## LaVO$_{4}$ in #88, at 1.5 GPa
r2SCAN meta-GGA results
calculated band gap: 3.52 eV
experiment: LaVO4 (monoclinic monazite, P21/c) at ambient pressure: band gap = 3.5 eV (powder)

## Mg$_{4}$HgO$_{5}$ in #87
DFT-LDA results
calculated band gap: 0.92 eV

## Be$_{2}$SnGeP$_{4}$ in #82, (001) in-plane biaxial strain of -1.5%
r2SCAN meta-GGA results
calculated band gap: 1.09 eV

## ZrSi$_{3}$C$_{4}$ in #115, at the lattice parameters of TiSi$_{3}$C$_{4}$
r2SCAN meta-GGA results
calculated band gap: 0.69 eV

## Pd$_{5}$Al in #12
HISS results
calculated band gap: 0.00 eV

## AlBN$_{2}$ in #156, under biaxial strain of +1% in the (0001) plane, other dimensions fixed
HSE06 hybrid DFT results
calculated band gap: 5.73 eV

## SrCaAu$_{2}$ in #225
DFT (PBEsol) results
calculated band gap: 0.00 eV

## Ca$_{2}$AgO$_{6}$I in #146, uniaxially strained by +1.5% along [1-100]
r2SCAN-L results
calculated band gap: 1.46 eV

## ZrOsGe in P-62m
HISS results
calculated band gap: 0.00 eV

## Au$_{2}$HgSiS$_{2}$Se$_{2}$ in #5
rev-vdW-DF2 results
calculated band gap: 1.01 eV

## Al$_{4}$SbAsBi$_{2}$ in #82
HSE06 hybrid DFT results
calculated band gap: 1.12 eV

## chalcopyrite MgSiN$_{2}$ in #122
HSE06 hybrid DFT results
calculated band gap: 4.75 eV
experiment: MgSiN2 (Pna21): band gap = 5.6 eV (X-ray emission and absorption)